Calculated properties

crystal; space group; system; method; remark; result; lab value
Pt₃B; P6₃22; -; r²SCAN; -; "D_calc 18.12 g/cm3; energy relative to competing phases 51 meV/atom; cohesive energy Ec 5.97 eV/atom; DOS at EF 0.32 per eV per atom"; -
YThCo10; Cmmm; no spin; r²SCAN; -; formation energy per atom 0.2 eV/atom; -
Hf3Ta2Si3B; P63/mcm; (11-20) surface; r²SCAN; -; work function φ 4.3 eV; -
Ac₇ZnGa₃ThN₁₂; P-1; -; HSE; -; calculated energy gap including spin-orbit interaction 2.66 eV; -
AgHgVO₄; C2/c; -; HSEsol; -; atomic volume 14 Å³/atom; AgHgVO4 (C2): volume = 14.04 Å³/atom (293 K, diffraction)
Mn9Al; P21; -; r²SCAN; the magnetic order is undecided; net magnetization 0.0 μ_B/atom; -
PdAu₆Cd; I4/mmm; -; r²SCAN; -; atomic volume 17 Å³/atom; -
Hf₃Sn₇O₂₀; P2/m; -; HSE; -; "calculated smallest direct gap 3.11 eV; calculated energy gap including spin-orbit interaction 3.11 eV"; -
ordered Mg₀.₅Cd₀.₅S; I-42d; -; HSE; -; calculated VBM–CBM gap 3.3 eV; -
Mg₃₄SiTe₃₆; P-4m2; (112) face; r²SCAN+rVV10; -; E_surf 0.5 J/m2; -
LiMg11Zn4Te16; I-42m; -; r²SCAN; -; incompressibility 38 GPa; -
Li4Ta3Mo4Re3N16; Amm2; -; r²SCAN; -; net magnetization 0.0 μ_B/atom; -
Ga₉Ge₂SiBiAs₅; P3m1; -; r²SCAN; -; formation energy per atom -0.2 eV/atom; -
La₂O; P4/mmm; -; r²SCAN; -; formation energy per atom -2.0 eV/atom; -
HfReSi; P-62m; -; r²SCAN; -; net magnetization 0.0 μ_B/atom; -
CaCdBe2F8; I-4m2; -; r²SCAN; -; "D_calc 3.76 g/cm3; energy relative to competing phases -1 meV/atom; cohesive energy Ec 4.91 eV/atom"; -
Na₇Mg₈CdOF₂₃; Pm; (010) face; r²SCAN+rVV10; -; E_surf 0.8 J/m2; -
ferroelectric LiTaO3; R3c; -; HSE; -; calculated smallest direct gap 5.44 eV; smallest direct gap = 4.9 eV (298 K)
ordered In₀.₂₅Al₀.₇₅Sb; Pmc2₁; -; r²SCAN; -; incompressibility 52 GPa; -
Ni₂₁Ga₇B; R-3; -; r²SCAN; -; net magnetization 0.1 μ_B/atom; -
CoMn₇O₈; F-43m; (110) face; RPBE; on the CoMn3O4 side of (110), next to Mn; "RPBE activation energy for CO₂ dissociation from the gas phase 1.18 eV; RPBE transition-state energy for CO₂ dissociation 1.18 eV; DFT-RPBE energy of side-by-side CO₂ dissociation products 0.64 eV"; -
Li₈Mg₃Zn₃S₁₀; Pmm2; -; HSE; -; calculated smallest direct gap 3.96 eV; -
FeOF (iron(III) oxyfluoride); Pnma; face: (4 1 0); r²SCAN+U; -; "mean specific surface energy of the Wulff polyhedron 0.81 J/m2; dominant facet family's share of the equilibrium crystal shape (ECS) area 41 %; crystal elongation from the Wulff construction 1.09"; -
NaTi2Nb2N5; C2/m; -; r²SCAN; -; formation energy per atom -1.4 eV/atom; -
SrFeO₄ (strontium ferrate(VI)); P2₁/c; -; r²SCAN+U; -; "maximum local magnetic moment 1.43 μB; μ_0M_s 0.00 T; energy of the lowest non-ferromagnetic order relative to the ferromagnetic state -2 meV per magnetic atom"; -
ZrPd₁₆Au₈Zn₁₁Al₁₂; P-3m1; -; r²SCAN; -; net magnetization 0.0 μ_B/atom; -
CaIn₂Se₄; Cccm; -; the study of doping limits (r²SCAN, against HSE06's band edges); -; "n-type doping limit (E_CBM − EF) 0.53 eV; p-type dopability limit above the valence band edge 0.35 eV"; -
Hg₃Te₂Cl₂; I2₁3; -; r²SCAN+rVV10; -; "shear modulus G 9 GPa; E 24 GPa"; -
Zn₂PdO₃; P4₂/mmc; -; HSE; -; net magnetization 0.0 μ_B/atom; -
Zr₁₂Si₈SeS₃; P2₁/m; -; r²SCAN; -; net magnetization 0.0 μ_B/atom; -
Mn2Fe3O2; I4/mmm; -; r²SCAN; -; "shear modulus G 71 GPa; E 179 GPa"; -
(COS)(CO₂)₇; P1; -; r²SCAN+rVV10; -; calculated VBM–CBM gap 5.7 eV; -